Simulation summary

| compound | space group | functional | result | measured |
|---|---|---|---|---|
| Mn<sub>2</sub>Pd<sub>5</sub>Sn | Pbam, #55 | r2SCAN | largest local moment 4.24 Bohr magnetons; magnetisation μ<sub>0M</sub> 0.00 T; absolute spin polarisation at the Fermi level 0.00 %; energy of the lowest non-ferromagnetic order relative to the ferromagnetic state -5 meV per magnetic atom | - |
| LiFe<sub>8</sub>O<sub>12</sub> | P1, #1 | r2SCAN+U | largest local moment 3.94 Bohr magnetons; magnetisation μ<sub>0M</sub> 0.53 T; energy of the lowest non-ferromagnetic order relative to the ferromagnetic state -221 meV per magnetic atom | - |
| ZrFeSi | Pnma | r2SCAN | largest local moment 2.35 Bohr magnetons; magnetisation μ<sub>0M</sub> 0.51 T; absolute spin polarisation at the Fermi level 44 %; energy of the lowest non-ferromagnetic order relative to the ferromagnetic state 26 meV per magnetic atom | - |
| Cu<sub>3</sub>Mo<sub>2</sub>O<sub>9</sub> | Pnma, #62 | r2SCAN+U+rVV10 | largest local moment 0.73 Bohr magnetons; magnetisation μ<sub>0M</sub> 0.00 T; energy of the lowest non-ferromagnetic order relative to the ferromagnetic state -12 meV per magnetic atom | ordered moment = 0.74 μB (for Cu, the largest of the copper sites' moments, at 1.6 K, by neutron diffraction, on a powder) |